Computed values

crystal, space group, functional, volume [Å³ per atom], measured
GdNpO4, P4/mmm, DFT-r2SCAN, 12.8, -
BiP3O9, C2221, DFT-r2SCAN, 13.4, BiP3O9 (P21/c): volume 13.07 Å³/atom (diffraction)
CaAu6Ge2, P4/mmm, DFT-r2SCAN, 19.2, -
Mg2Pd3Al2, R-3m, DFT-r2SCAN, 16.3, -
CsMgI3, P63/mmc, r²SCAN+rVV10, 40.1, -
Cs2AgMnSe4, Fddd, r²SCAN+rVV10, 32.0, -
Eu5(BO3)3F, Pnma, DFT-r2SCAN, 13.7, -
GaPoCl, Pnnm, r²SCAN+rVV10, 29.8, -
C12H18Cl4N4Zn, P-1, r²SCAN+rVV10, 11.0, -
Cs2RbTlBi2, Ibam, r²SCAN+rVV10, 46.9, -
NaOH·4H2O, C2, r²SCAN+rVV10, 8.5, -
CoPd6Cu, Fm-3m, DFT-r2SCAN, 14.2, -
Hf4Co5Zn, P4/mmm, DFT-r2SCAN, 15.1, -
CaIn2As2O7, R32, DFT-r2SCAN, 17.5, -
Mg3Ga4Al2, C2/m, DFT-r2SCAN, 19.4, -
Cu3Ag, Cmcm, DFT-r2SCAN, 13.0, -
Ba3SrGa, C2/m, DFT-r2SCAN, 53.6, -
Hg3Tl4S2, C2/m, r²SCAN+rVV10, 28.4, -
Ca2AuZn3Al4, P-4m2, DFT-r2SCAN, 19.4, -
Pb2NpTeO8, P21/c, DFT-r2SCAN, 14.8, -
Li2ZrS3, C2/m, DFT-r2SCAN, 18.0, -
ZrCo2GaAl4, I4/mmm, DFT-r2SCAN, 14.3, -
Ir3Te4Se2, C2/m, DFT-r2SCAN, 22.6, -
MgPd2In, P4/mmm, DFT-r2SCAN, 16.6, -